Calculated properties

Formula; Symmetry; System; Theory; Remark; Result; measured
MnS; P6₃/mmc, no. 194; +1.12% shear strain between [1-100] and [0001]; DFT (PBEsol); -; magnetic moment 0.00 μ_B/atom; -
Sb2FeGaO6; R3; -1.5% biaxial strain in the (0001) plane; SevenNet-0 (machine-learned potential); -; "energy difference ΔE with respect to the unstrained lattice 3.463 meV/atom; mean biaxial stress (tension positive) -2.920 GPa"; -
MgS; P3m1, no. 156; -; HSE06@PBE; -; calculated band-gap energy 4.36 eV; -
α-GaPO4; P3121; -1% uniaxial strain along [11-20]; DFT (PBE); -; ⟨ε_⊥⟩ 0.212 %; -
MoNbS₄; -; two-dimensional (2D) nanosheet; GFN1-xTB (tight binding); -; near-Fermi-level density of states (DOS, window half-width ≈ 0.2 eV) 0.723 states/eV per atom; -
L12-ordered Fe₃Pt; -; -; DFT (PBEsol); -; lowest Γ-point phonon frequency excluding acoustic modes (imaginary reported as negative) 138.6 cm^-1; -
AlNi; R3̄m, no. 166; +0.8% biaxial strain in the (0001) plane; DFT (PBE); -; lowest Γ-point phonon frequency excluding acoustic modes (imaginary reported as negative) 191.9 cm^-1; -
AlAs; P6₃mc, no. 186; on the lattice of AlP; GW (G0W0@PBE); -; calculated min. direct gap 2.996 eV; unstrained AlAs (F-43m): smallest direct gap 3.0 eV (298 K)
Hf₂Se₈TiZr; P3̄m1, no. 164; +1.2% biaxial strain in the (0001) plane; rev-vdW-DF2; -; volume per atom 24.6 Å³ per atom; -
PbTe; P6₃/mmc, no. 194; -; GW (G0W0@PBE); doubtful: the step to a band edge, which was taken from another method's bands, may not hold here; calculated band-gap energy 0.34 eV; PbTe (rock salt, Fm-3m): band gap 0.19 eV (4 K, earlier experiment)
BaCaO₆Ru₂; Imm2, no. 44; -; DFT (PBE); -; volume per atom 12.5 Å³ per atom; -
Ta; Im-3m; -; DFT (PBE); -; bulk modulus B_0 194 GPa; bulk modulus 192 GPa (bcc, Vinet fit, Ar pressure medium, high-pressure XRD)